Compound	Space group	System	Method	Cell volume per atom [A^3/atom]	experiment
VSSe	P3m1, trigonal	+1.6% isotropic strain within the (0001) plane	PBE+D3(BJ)	18	-
PbVO3	P4mm	no spin	GGA-PBEsol	11	PbVO3 (P4mm): volume = 13.49 Å³/atom (293 K, diffraction)